Simulation summary

GeBi2S2Te2 (#44), at 6 GPa by PBEsol → calculated band gap 0.00 eV
BaPd2P2 (#123), at 2 GPa by PBE → lowest optical phonon at the zone centre (negative if imaginary) 87.22 cm⁻¹
Bi2YAlO6 (#123) by MACE-MPA-0 (machine-learned potential) → volume 13.8 Å³/atom
SmCo2Ge2 (I4/mmm), -2.4% biaxial strain in the (001) plane by PBEsol → net moment 1.16 μB/atom
TiCoNiSi6 (#156) by PET-OMat-S (machine-learned potential) → bulk modulus 136 GPa
KNbO3 (P4mm), +0.8% uniaxial strain along [100] by PBEsol → energy relative to the unstrained cell 0.795 meV/atom, uniaxial stress, positive in tension 2.641 GPa
ordered In0.5Ga0.5 (#221) by SCAN → density of states within about 0.2 eV of the Fermi level 0.412 states/eV per atom, mean Fermi velocity 15.02 10⁵ m/s
Bi2Te2Se (#166), -4.5% biaxial strain in the (0001) plane by PBE+D3(BJ) → lowest optical phonon at the zone centre (negative if imaginary) 39.83 cm⁻¹
BaZrTe6 (#38) by rev-vdW-DF2 (remark: doubtful) → density of states within about 0.2 eV of the Fermi level 0.350 states/eV per atom
SrPbTi2O6 (#225) by PBEsol → calculated smallest direct gap 1.947 eV
silver aluminum sulfide (#156), -1% uniaxial strain along [1-100] by AM05 → volume 17.8 Å³/atom; vs lab value: unstrained AgAlS2 (P3m1): volume = 18.14 Å³/atom (diffraction)
ErGdV2Mn2 (C2/m) by PBE+U → volume 18.2 Å³/atom
aluminum tantalate (#12) by PBE → shortest distance from Al to another atom 1.834 Å
ordered SnS1.5Se0.5 (#44), -2.4% uniaxial strain along [100] by GLLB-SC → mean electron mass 0.41 m_e
CsCu2I3 (#63), +0.75% biaxial strain in the (010) plane by r2SCAN → hole mass (harmonic mean over directions) 1.573 m_e
Cd2ZnTe3 (I-4m2), -1% uniaxial strain along [001] by bond-order (force field) → volume 31.6 Å³/atom
Na2As2SnS6 (#147) by LDA → mean electron mass 0.37 m_e
In2GaAlO6 (#146) by PBEsol → mean electron mass 0.22 m_e
InAlPSb (#156) by MACE-MPA-0 (machine-learned potential) → lowest optical phonon at the zone centre (negative if imaginary) 53.96 cm⁻¹
V4Tl3O8 (#59) by r2SCAN → net moment 0.40 μB/atom
CoAgSi2 (#31) by PBE → density of states within about 0.2 eV of the Fermi level 0.402 states/eV per atom
CuCrTe2 (#115), +2% uniaxial strain along [100] by r2SCAN+rVV10 → density of states within about 0.2 eV of the Fermi level 0.450 states/eV per atom, spin polarisation near the Fermi level 99.28 %, largest spin moment on one atom 3.494 μB
LiBeAs (P4/nmm) by LDA → volume 13.7 Å³/atom; vs lab value: volume = 14.57 Å³/atom (diffraction)
zinc oxide (#129) by r2SCAN+rVV10 → volume 13.1 Å³/atom; vs lab value: ZnO (P63mc): volume = 11.90 Å³/atom (293 K, diffraction)